Fe6LiO13Ti2 [#1] | PBE+U | unit-cell edge length a 6.546 Å | unit cell dimension b 6.554 Å | unit-cell parameter c 6.608 Å
BiGe2LiO6 [#123], at 6 GPa | DFT (PBE) | unit-cell edge length a 3.733 Å | unit-cell parameter c 7.594 Å | crystal density 7.174 g/cm³ | mean nearest-neighbour distance 2.014 Å | shortest Ge–neighbor distance in the first coordination shell 1.799 Å | first-shell Ge bond distance (max.) 1.997 Å
Ir2NiPtSi4 [#6], +3% uniaxial strain along [001] | DFT (PBE) | unit-cell edge length a 5.410 Å | unit cell dimension b 3.433 Å | unit-cell parameter c 6.192 Å | crystal density 10.84 g/cm³ | mean nearest-neighbour distance 2.403 Å | shortest Pt–neighbor distance in the first coordination shell 2.427 Å
N11Si6Y3 [#100], -1.5% biaxial strain in the (001) plane | DFT (r2SCAN) | unit-cell edge length a 9.749 Å | unit-cell parameter c 4.873 Å | crystal density 4.225 g/cm³ | mean nearest-neighbour distance 1.802 Å | shortest Si–neighbor distance in the first coordination shell 1.660 Å | first-shell Si bond distance (max.) 1.745 Å
PdNiSn2 [Pmc21], -3% uniaxial strain along [010] | DFT (PBEsol) | unit-cell edge length a 3.859 Å | unit cell dimension b 6.033 Å | unit-cell parameter c 6.033 Å | crystal density 9.519 g/cm³ | mean nearest-neighbour distance 2.581 Å | shortest Sn–neighbor distance in the first coordination shell 2.556 Å
CdS3SeZn3 [#160], +3% biaxial strain in the (0001) plane | DFT (PBEsol) | unit-cell edge length a 8.091 Å | unit-cell parameter c 9.369 Å | crystal density 4.537 g/cm³ | mean nearest-neighbour distance 2.394 Å | shortest Cd–neighbor distance in the first coordination shell 2.544 Å | first-shell Cd bond distance (max.) 2.585 Å
BiClHg2 [#160] | DFT (PBE) | unit-cell edge length a 4.966 Å | unit-cell parameter c 21.42 Å | crystal density 7.028 g/cm³ | mean nearest-neighbour distance 2.887 Å | shortest Cl–neighbor distance in the first coordination shell 3.026 Å | first-shell Cl bond distance (max.) 3.084 Å
CrMnSi2 [#4], +1% uniaxial strain along [010] | DFT (PBE) | unit-cell edge length a 4.566 Å | unit cell dimension b 4.590 Å | unit-cell parameter c 4.574 Å | crystal density 5.651 g/cm³ | mean nearest-neighbour distance 2.311 Å | shortest Mn–neighbor distance in the first coordination shell 2.288 Å
MgO [#136] | DFT (PBEsol) | unit-cell edge length a 5.506 Å | unit-cell parameter c 3.275 Å | crystal density 2.697 g/cm³ | mean nearest-neighbour distance 1.954 Å | shortest Mg nearest-neighbor distance 1.954 Å; vs experiment: MgO (periclase, Fm-3m): density = 3.56 g/cm³ (listed as specific gravity)
trigonal Te [#152] | DFT (PBE) | unit-cell edge length a 4.516 Å | unit-cell parameter c 5.952 Å | crystal density 6.045 g/cm³ | mean nearest-neighbour distance 2.891 Å | shortest Te–neighbor distance in the first coordination shell 2.891 Å | first-shell Te bond distance (max.) 2.891 Å; vs experiment: a = 4.457, c = 5.929 Å (hexagonal (A8), 293 K), density = 6.24 g/cm³ (hexagonal (trigonal symmetry), 298 K)
CTaW [#12], -3.6% biaxial strain in the (001) plane | DFT (PBE) | unit-cell edge length a 10.57 Å | unit cell dimension b 2.980 Å | unit-cell parameter c 5.401 Å | crystal density 16.49 g/cm³ | mean nearest-neighbour distance 2.103 Å | shortest W–neighbor distance in the first coordination shell 2.089 Å
HfIr2NbO8 [#12], -1% uniaxial strain along [001] | DFT (PBE) | unit-cell edge length a 9.443 Å | unit cell dimension b 6.400 Å | unit-cell parameter c 4.640 Å | crystal density 9.283 g/cm³ | mean nearest-neighbour distance 2.020 Å | shortest O–neighbor distance in the first coordination shell 2.000 Å
AlO3Sc [#15] | DFT (r2SCAN) | unit-cell edge length a 8.802 Å | unit cell dimension b 5.143 Å | unit-cell parameter c 5.093 Å | crystal density 4.229 g/cm³ | mean nearest-neighbour distance 1.908 Å | conventional unit cell angle β 125.2 °; vs experiment: AlO3Sc (perovskite, Pnma): density = 4.28 g/cm³
InO4SrTi [#107], at 5 GPa | DFT (r2SCAN) | unit-cell edge length a 3.803 Å | unit-cell parameter c 12.51 Å | crystal density 5.769 g/cm³ | mean nearest-neighbour distance 2.058 Å | mean distance d_avg of the 6 nearest atoms from the Ti site 1.951 Å
CdTi2GeO6 [R3] | DFT (PBE) | unit-cell edge length a 5.179 Å | unit-cell parameter c 16.25 Å | crystal density 4.971 g/cm³ | mean nearest-neighbour distance 1.971 Å
GaIn3SSe3 [#156] | PBE+D3(BJ) | unit-cell edge length a 3.927 Å | unit-cell parameter c 16.29 Å | crystal density 5.213 g/cm³ | mean nearest-neighbour distance 2.586 Å | shortest S–neighbor distance in the first coordination shell 2.545 Å | first-shell S bond distance (max.) 2.545 Å
Co3Cu3V2 [#12], -1.5% uniaxial strain along [001] | DFT (PBEsol) | unit-cell edge length a 8.041 Å | unit cell dimension b 3.471 Å | unit-cell parameter c 7.028 Å | crystal density 8.872 g/cm³ | mean nearest-neighbour distance 2.422 Å | shortest Co–neighbor distance in the first coordination shell 2.391 Å
N8Si6Sr [#44] | DFT (PBEsol) | unit-cell edge length a 7.888 Å | unit cell dimension b 9.301 Å | unit-cell parameter c 4.813 Å | crystal density 3.463 g/cm³ | mean nearest-neighbour distance 1.780 Å; vs experiment: a = 7.855, b = 9.26, c = 4.801 Å (diffraction, on the paper's own axes)
ZrTiH2 [Pmmm], +3% uniaxial strain along [010] | DFT (PBEsol) | unit-cell edge length a 3.021 Å | unit cell dimension b 3.192 Å | unit-cell parameter c 4.684 Å | crystal density 5.189 g/cm³ | mean nearest-neighbour distance 1.909 Å | shortest Zr–neighbor distance in the first coordination shell 2.018 Å
Ba2O6SnTi [#38] | DFT (r2SCAN) | unit-cell edge length a 8.082 Å | unit cell dimension b 5.797 Å | unit-cell parameter c 5.819 Å | crystal density 6.544 g/cm³ | mean nearest-neighbour distance 2.131 Å
Bi3SbTe6, 2D form | DFT (PBEsol) | unit-cell edge length a 4.309 Å | unit cell dimension b 7.474 Å | mean nearest-neighbour distance 3.037 Å | thickness excluding van der Waals radii 7.484 Å
SrPbZr2O6 [Pmm2] | DFT (PBE) | unit-cell edge length a 4.147 Å | unit cell dimension b 8.328 Å | unit-cell parameter c 4.264 Å | crystal density 6.465 g/cm³ | mean nearest-neighbour distance 2.155 Å
hcp Cu [P63/mmc] | DFT (PBEsol) | unit-cell edge length a 2.524 Å | unit-cell parameter c 4.120 Å | crystal density 9.284 g/cm³ | mean nearest-neighbour distance 2.523 Å | shortest Cu–neighbor distance in the first coordination shell 2.523 Å | first-shell Cu bond distance (max.) 2.524 Å; vs experiment: Cu (Fm-3m): density = 8900 kg/m³ (300 K)
CoMn3Ni2P3 [#38] | DFT (PBE) | unit-cell edge length a 3.460 Å | unit cell dimension b 10.19 Å | unit-cell parameter c 5.847 Å | crystal density 6.994 g/cm³ | mean nearest-neighbour distance 2.254 Å